{"formula": "rhombohedral MgMn2PbO6", "sg": "R3", "xc": "DFT-PBEsol", "average volume per atom [A^3/atom]": 10}
{"formula": "rhombohedral ordered Sn0.5Si0.125Ge0.375", "sg": "R3m", "case": "-1.5% strain applied along the [0001] axis", "xc": "DFT (r2SCAN)", "average transverse strain [%]": 0.348}
{"formula": "orthorhombic MnFePdNi5", "sg": "Amm2", "xc": "DFT (LDA)", "remark": "doubtful: it includes the strain energy of another functional's geometry", "ΔH_f [eV/atom]": 0.0}
{"formula": "tetragonal PdNiGe", "sg": "P4/nmm", "xc": "DFT (LDA)", "average volume per atom [A^3/atom]": 13}
{"formula": "orthorhombic TiSi2C3", "sg": "Cmc21", "xc": "DFT (r2SCAN)", "hole effective mass (harmonic mean over directions) [m_0]": 0.832}
{"formula": "cubic CaCu4In", "sg": "F-43m", "case": "ε_biax = +3% in the (110) plane, all other strains zero", "xc": "DFT (r2SCAN)", "remark": "doubtful: the cell may not be fully relaxed", "average distance from each atom to its closest neighbor [Å]": 2.699, "shortest In–X distance (X in the first shell) [Å]": 2.983, "maximum first-shell In–neighbour separation r_max [Å]": 3.189}
{"formula": "tetragonal Fe3Co3Pd2", "sg": "P4mm", "case": "under 12 GPa pressure", "xc": "DFT-PBEsol", "net magnetization [μ_B/atom]": 1.7}
{"formula": "CuC2N3", "sg": "Pnma", "case": "+1% biaxial strain in the (001) plane", "xc": "DFT (r2SCAN)", "maximum first-shell Cu–neighbour separation r_max [Å]": 1.811}
{"formula": "Fe3Pt12Al", "sg": "P4/mmm", "case": "+0.75% biaxial strain in the (001) plane", "xc": "DFT-PBEsol", "D(E) averaged from about 0.4 eV below to about 0.4 eV above E_F [states/eV per atom]": 0.853, "electron spin polarization in an energy window around E_F [%]": -4.64, "largest single-site spin moment (m_max) [μ_B]": 3.334, "E_strained − E_unstrained [meV per atom]": 1.597, "average in-plane stress (tensile positive) [GPa]": 2.226}
{"formula": "triclinic La2AgAuO4", "sg": "P-1", "xc": "PBEsol+D3(BJ)", "remark": "doubtful", "hole effective mass (harmonic mean over directions) [m_0]": 0.862}
{"formula": "cubic BaTiIrGa", "sg": "F-43m", "xc": "PET-OMAD-S (machine-learned potential)", "average volume per atom [A^3/atom]": 19}
{"formula": "tetragonal CuAl6", "sg": "I4/mmm", "case": "ε_biax = -2.25% in the (001) plane, all other strains zero", "xc": "DFT (r2SCAN)", "average distance from each atom to its closest neighbor [Å]": 2.669, "shortest Cu–X distance (X in the first shell) [Å]": 2.563, "maximum first-shell Cu–neighbour separation r_max [Å]": 2.748}
{"formula": "trigonal Zr3VGa2C2", "sg": "P-3m1", "xc": "PBEsol+DMFT", "calculated E_g [eV]": 0.0}
{"formula": "cubic UCo4Pb", "sg": "F-43m", "xc": "PET-OMat-S (machine-learned potential)", "average volume per atom [A^3/atom]": 14}
{"formula": "NbRu2Li", "sg": "Fm-3m", "case": "on the lattice of NbRu2Zn", "xc": "DFT-PBEsol", "average distance from each atom to its closest neighbor [Å]": 2.647, "mean bond length between the Li site and its 8 nearest neighbours [Å]": 2.647}
{"formula": "monoclinic RbBe4As2P", "sg": "C2/m", "xc": "SevenNet-0 (machine-learned potential)", "modulus of rigidity (Hill average) [GPa]": 19.82, "modulus of elasticity (Hill average) [GPa]": 51.64, "C11 [GPa]": 68.72, "C12 [GPa]": 29.87, "C13 [GPa]": 27.48, "C33 [GPa]": 87.96}
{"formula": "2H-NbS2", "sg": "P63/mmc", "case": "+0.75% uniaxial strain along [1-100]", "xc": "GFN1-xTB (tight binding)", "remark": "doubtful: it relaxed to a cell whose proportions differ from the given one's by over 8%", "calculated E_g [eV]": 0.0, "experiment": "unstrained NbS2 (P63/mmc): band gap 0 eV (a metal, no gap)"}
{"formula": "trigonal Mo2Si", "sg": "P-31m", "xc": "LAK", "D(E) averaged from about 0.2 eV below to about 0.2 eV above E_F [states/eV per atom]": 0.404}
{"formula": "orthorhombic ZrNbSiGe", "sg": "Pmmm", "xc": "optB88-vdW", "D(E) averaged from about 0.2 eV below to about 0.2 eV above E_F [states/eV per atom]": 0.584, "average band velocity magnitude at E_F [10⁵ m/s]": 5.192}
{"formula": "ZrVCu2Ga4", "sg": "P4mm", "xc": "DFT (r2SCAN)", "C33 [GPa]": 173.7, "C44 [GPa]": 76.57, "Poisson's ratio (Hill)": 0.258, "longitudinal wave velocity of the polycrystalline aggregate [km s⁻¹]": 5.353, "isotropic aggregate V_S [km s⁻¹]": 3.056, "Debye temperature derived from elastic moduli [K]": 408.5}
{"formula": "tetragonal BaMg2LaMn", "sg": "P4/mmm", "xc": "DFT-PBEsol", "remark": "doubtful", "average distance from each atom to its closest neighbor [Å]": 2.793, "length of lattice vector c [Å]": 4.943}
{"formula": "cubic Rb2MgCdF6", "sg": "Fm-3m", "case": "(001) in-plane biaxial strain of +1%", "xc": "HSE06+BSE", "lowest direct exciton binding energy [eV]": 1.671, "E_X (lowest bright state) [eV]": 5.900, "BSE refractive index at 589 nm": 1.552}
{"formula": "AgRhSi2", "sg": "P21/m", "xc": "HSEsol", "calculated E_g [eV]": 0.0}
{"formula": "orthorhombic MnPb4", "sg": "Fmmm", "case": "ε_biax = +2% in the (001) plane, all other strains zero", "xc": "PBEsol+DMFT", "remark": "not the ground state", "largest local d moment surviving at long times in the paramagnet [μ_B]": 3.596, "highest instantaneous on-site magnetic moment of the d electrons [μ_B]": 3.720}
{"formula": "rhombohedral PbRhF6", "sg": "R-3m", "xc": "BEEF-vdW", "average volume per atom [A^3/atom]": 15}
{"formula": "triclinic PdS6Br2", "sg": "P-1", "case": "-0.5% strain applied along the [001] axis", "xc": "rev-vdW-DF2", "calculated E_g [eV]": 0.9}
{"formula": "ZrTi3Se8", "sg": "R-3m", "xc": "DFT (LDA)", "remark": "doubtful: it includes the strain energy of another functional's geometry", "ΔH_f [eV/atom]": -1.2}
{"formula": "φ-AgIn2", "sg": "I4/mcm", "case": "+1% strain applied along the [110] axis", "xc": "MACE-MPA-0 (machine-learned potential)", "average volume per atom [A^3/atom]": 23, "experiment": "unstrained AgIn2 (I4/mcm): volume 22.17 Å³/atom (diffraction)"}
{"formula": "SnTiBr6", "sg": "Fm-3m", "xc": "optB86b-vdW", "ΔH_f [eV/atom]": -1.1}
{"formula": "K2NiF4-type dicalcium germanate", "case": "(001) in-plane biaxial strain of +0.75%", "xc": "hybrid DFT (HSE06)", "average volume per atom [A^3/atom]": 12, "experiment": "unstrained Ca2GeO4 (Pnma): volume 14.46 Å³/atom (295 K, diffraction)"}
{"formula": "tetragonal Hf4AuIn3", "sg": "I4/mmm", "xc": "PET-OMat-S (machine-learned potential)", "average volume per atom [A^3/atom]": 21}
{"formula": "rhombohedral CoGaB2O6", "sg": "R-3", "case": "magnetic ordering: ferromagnetic", "xc": "hybrid DFT (HSE06)", "largest single-site spin moment (m_max) [μ_B]": 3.214}